[r²SCAN+D3(BJ)] 1T-TiSe2, +1.5% [1-100] uniaxial strain: lattice constant a = 3.575 angstrom, cell length c = 6.001 angstrom, mass per unit volume = 5.193 g/cm³, nearest-neighbor distance averaged over all atoms = 2.547 angstrom, minimum first-shell coordination distance d_min of Se = 2.547 angstrom, maximum distance from Se to its first-shell neighbors = 2.560 angstrom [measured: unstrained TiSe2 (P-3m1): a = 3.54 Å; unstrained TiSe2 (hexagonal, P-3m1): density 5.26 g/cm³]
[HSE06] karrooite (MgTi2O5) (Cmcm), +3.6% shear strain between [010] and [100]: theoretical smallest direct gap = 4.493 eV [measured: unstrained MgTi2O5 (pseudobrookite, Cmcm): band gap 3.4 eV]
[HSE06] MgPbSnTe3 (P3m1), +1.5% uniaxial strain along [0001]: lattice constant a = 4.417 angstrom, cell length c = 11.06 angstrom, mass per unit volume = 6.515 g/cm³, nearest-neighbor distance averaged over all atoms = 3.100 angstrom, minimum first-shell coordination distance d_min of Pb = 3.219 angstrom, maximum distance from Pb to its first-shell neighbors = 3.281 angstrom
[PBEsol] VPt5Ag2 (I4/mmm): c33 = 282.0 GPa, c44 = 81.72 GPa, ν (Hill average) = 0.339, longitudinal wave velocity of the polycrystalline aggregate = 4.379 km s⁻¹, v_t (polycrystal) = 2.160 km s⁻¹, Θ_D (elastic) = 292.2 K
[PBEsol] Ag2MnGaSe4 (Ama2): electronic DOS in a window of about ±0.4 eV centered on the Fermi energy = 0.391 states/eV per atom, spin polarisation near the Fermi level = 42.70 %, maximum atom-resolved spin moment = 3.989 Bohr magnetons, E − E(I-4 ordering) = 26.05 meV per atom
[SevenNet-l3i5 (machine-learned potential)] Na2ThF6 (Immm): polycrystalline shear modulus in the Voigt-Reuss-Hill approximation = 20.71 GPa, aggregate Young's modulus Y (VRH) = 53.27 GPa, ν (Hill average) = 0.286, longitudinal wave velocity of the polycrystalline aggregate = 3.796 km s⁻¹, v_t (polycrystal) = 2.079 km s⁻¹, Θ_D (elastic) = 279.2 K
[r²SCAN] Y2NiGe3 (P6/mmm), +3% biaxial strain in the (11-20) plane: electronic DOS in a window of about ±0.4 eV centered on the Fermi energy = 0.367 states/eV per atom, strain-induced change in total energy = 19.67 meV per atom, mean in-plane normal stress in the tension-positive convention = 5.225 GPa
[sX-LDA] wurtzite-stannite Cu2CdGeS4 (Pmn21), +1.6% uniaxial strain along [001]: theoretical smallest direct gap = 1.774 eV [measured: unstrained Cu2CdGeS4 (orthorhombic wurtzite-like, Pmn21): band gap 2.05 eV (quoted from earlier experiment)]
[r²SCAN] NbAg2 (P6/mmm): B_0 = 149 GPa
[LAK] Ru2NiGeSi2 (P4/mmm): theoretical band gap E_g = 0.00 eV
[HSE06] SrCuBi (P-6m2): B_0 = 43 GPa
[MACE-MPA-0 (machine-learned potential)] CaTiN2O8 (P-3): E_form = -1.31 eV/atom
[MACE-MPA-0 (machine-learned potential)] Sn5Si3 (P-4m2): volume per atom = 29.0 Å^3/atom
[r²SCAN] GeSi10C5 (P3m1), at 16 GPa: electronic DOS in a window of about ±0.4 eV centered on the Fermi energy = 0.228 states/eV per atom
[HSE06] ZrFeRhIn (F-43m) (remark: doubtful: it includes the strain energy of another functional's geometry): E_form = -0.36 eV/atom
[mBEEF] TaAlSi (P3_112): volume per atom = 15.1 Å^3/atom
[SevenNet-0 (machine-learned potential)] Zr6PdBi2 (P-62m): lowest ω_opt(Γ) (< 0 if imaginary) = 43.24 cm^-1
[HSE06+D3] In3Se2S (P3m1), at 6 GPa: lattice constant a = 3.838 angstrom, cell length c = 23.39 angstrom, mass per unit volume = 5.949 g/cm³, nearest-neighbor distance averaged over all atoms = 2.546 angstrom, minimum first-shell coordination distance d_min of In = 2.485 angstrom, maximum distance from In to its first-shell neighbors = 2.714 angstrom
[HSE06+BSE] ilmenite-type MgGeO3 (R-3), -0.5% [0001] uniaxial strain: BSE refractive index at 589 nm = 1.921 [measured: unstrained MgGeO3 (phase not stated): refractive index 1.741 (at 589 nm, least principal value)]
[r²SCAN+rVV10] Ti3SiC4 (P-6m2), in the Ge3SiC4 lattice: nearest-neighbor distance averaged over all atoms = 1.864 angstrom, ⟨d_NN⟩ (Ti site, 3-fold coordination) = 1.872 angstrom
[LDA] ZrNbIr10 (C2/m) (remark: doubtful: it includes the strain energy of another functional's geometry): E_form = -0.39 eV/atom
[HSE06+BSE] ilmenite-type LiNbO3 (R-3): binding energy of the first direct exciton = 1.007 eV, spectral position of the lowest-energy bright exciton = 4.625 eV, BSE refractive index at 589 nm = 2.198 [measured: LiNbO3 (R3c): refractive index 2.27 (at 700 nm)]
[r²SCAN] BaTlO3 (Pm-3m): electronic DOS in a window of about ±0.2 eV centered on the Fermi energy = 0.281 states/eV per atom, polycrystalline shear modulus in the Voigt-Reuss-Hill approximation = 54.89 GPa, aggregate Young's modulus Y (VRH) = 141.4 GPa, c11 = 204.6 GPa, c12 = 64.30 GPa, c44 = 46.55 GPa
[HSE03] Fe3Ni7 (C2/m), +4.5% biaxial strain in the (001) plane: net magnetic moment μ = 1.56 μB/atom [measured: unstrained Fe0.3Ni0.7 (alloy, Fm-3m): saturation moment per atom 1.26 μB (magnetisation)]
[optB88-vdW] SrWO3 (Pm-3m): electronic DOS in a window of about ±0.4 eV centered on the Fermi energy = 0.332 states/eV per atom
[r²SCAN] FrKNaAuTe2 (P3m1): E_form = -0.91 eV/atom
[r²SCAN] Cs6H2ClF3 (Cm): volume per atom = 31.1 Å^3/atom
[PBEsol] LaYMn4Si4 (Cmmm): theoretical band gap E_g = 0.00 eV
[PBEsol] CrMn2 (Fd-3m): volume per atom = 10.9 Å^3/atom
[PBEsol+DMFT] Ni9AuSn2 (P4/mmm), in the Ni9InSn2 lattice: theoretical band gap E_g = 0.00 eV
[AM05] Li2AgF3 (P-3m1): theoretical band gap E_g = 2.05 eV
[vdW-DF2] CsRb2IrO4 (I-4m2): maximum atom-resolved spin moment = 0.933 Bohr magnetons